According to HISS, LaMnSbO6 (space group No. 149) (pressurized to 3 GPa) has a net magnetization of 0.33 μ_B/atom. At the AK13 level, ScVB2O6 (space group No. 148) shows a largest local spin magnetic moment μ_spin of 1.969 Bohr magnetons. According to SCAN+rVV10, AuAg2SnBi (space group P3m1) (remark: doubtful: it includes the strain energy of another functional's geometry) has a formation energy of 0.16 eV atom⁻¹. At the r²SCAN+rVV10 level, Sn2PtS6 (space group No. 164) shows a formation energy of -0.55 eV atom⁻¹. At the SevenNet-0 (machine-learned potential) level, ordered PbS0.2Se0.8 (space group No. 71) shows a modulus of rigidity (Hill average) of 19.35 GPa, a Young's modulus (Voigt–Reuss–Hill average) of 50.49 GPa, a Poisson's ratio from the Hill-averaged bulk and shear moduli of 0.304, a longitudinal wave speed c_L in a polycrystal of 2.972 km/s, a polycrystalline transverse sound velocity of 1.576 km/s and a θ_D from elastic constants of 169.7 K. According to r²SCAN+D3(BJ), CuO2F (space group C2221) (-2% biaxial strain in the (001) plane) has a longest F bond length in the first coordination shell of 1.895 Å and a relative change in the (001) interplanar spacing of 1.899 %. According to DFT-PBEsol, WIr3Co2 (space group No. 12) (uniaxially strained by -0.75% along [001]) has an average DOS within approximately ±0.2 eV of the Fermi level of 1.148 states/eV per atom, an electron spin polarization in an energy window around E_F of -21.75 %, a largest local spin magnetic moment μ_spin of 1.049 Bohr magnetons, a strain energy per atom of 0.722 meV per atom and a σ (uniaxial, tension positive) of -2.184 GPa. According to DFT-PBEsol, Au4Ag2Li3 (space group No. 12) has an average Ag-site bond length (12 nearest neighbors) of 2.822 Å. According to OFR2, RbAuTeSe2 (space group C2/c) has an atomic volume of 30.8 Å³ per atom. According to DFT-PBEsol, FeMnPtPd2Ni3 (space group No. 6) (pressurized to 4.5 GPa) has an average DOS within approximately ±0.2 eV of the Fermi level of 0.948 states/eV per atom, an electron spin polarization in an energy window around E_F of -48.34 % and a largest local spin magnetic moment μ_spin of 3.371 Bohr magnetons. According to DFT-HSE06, LiCrS2 (space group No. 164) (remark: not the ground state) has a net magnetization of 0.75 μ_B/atom. According to DFT-HSE06, TaNbPt14 (space group P-1) has a formation energy of -0.50 eV atom⁻¹. At the PET-MAD-S 1.6+D3(BJ) (machine-learned potential) level, CO2 (space group No. 136) (pressurized to 0.5 GPa) (remark: without LO-TO splitting) shows a highest phonon wavenumber at q = 0 (without LO–TO splitting) of 2280 cm-1. In the lab, CO2 (alpha-CO2 (cubic), Pa-3) shows a highest zone-centre phonon of 2344 cm⁻¹ (film, 65 K, infrared transmission spectroscopy). According to LDA+SOC, TiNiPtCu (space group Pmmm) (at 6 GPa) has an atomic volume of 12.2 Å³ per atom. According to SevenNet-l3i5+D3(BJ) (machine-learned potential), TeSO4 (space group No. 15) has an atomic volume of 19.6 Å³ per atom. At the DFT-r2SCAN level, Sn3MgO4 (space group No. 38) shows a m_h* (harmonic average over directions) of 0.780 m_e. At the r²SCAN+rVV10 level, Sr2Mg2ZnAu3In4 (space group No. 8) (remark: doubtful: it includes the strain energy of another functional's geometry) shows a formation energy of -0.51 eV atom⁻¹. According to DFT-PBEsol, Zn4SnTe4Se (space group Cm) has a m_h* (harmonic average over directions) of 0.854 m_e. At the DFT (LDA) level, FeCo2Ni (space group No. 10) shows a net magnetization of 1.51 μ_B/atom. According to DFT-PBEsol, Cu2SO3 (space group P21/c) (+1.6% biaxial strain in the (010) plane) has an atomic volume of 11.4 Å³ per atom. At the DFT-r2SCAN level, RhRu7 (space group Fm-3m) shows a theoretical density of 12.41 g cm⁻³, a mean distance to the closest neighbouring atom of 2.677 Å, a unit-cell parameter a of 7.570 Å and an average Ru-site bond length (12 nearest neighbors) of 2.677 Å. According to DFT-r2SCAN, Ru2Ge3 (space group No. 167) (biaxially strained by -0.5% in the (10-10) plane) has a calculated band-gap energy of 0.23 eV. In experiments on unstrained Ru2Ge3 (tetragonal (high-temperature), P-4c2), the band gap is 0.34 eV (high-temperature phase, from resistivity, resistivity vs temperature). At the r²SCAN+D3(BJ)+SOC level, Na5NpO6 (space group C2/m) (+1.5% biaxial strain in the (100) plane) shows an atomic volume of 12.8 Å³ per atom. As measured, unstrained Na5NpO6 (C2/m) has a volume of 13.07 Å³/atom (298 K, diffraction). According to HISS, Y5ScIr3Pd3 (space group No. 44) has an average DOS within approximately ±0.4 eV of the Fermi level of 0.382 states/eV per atom.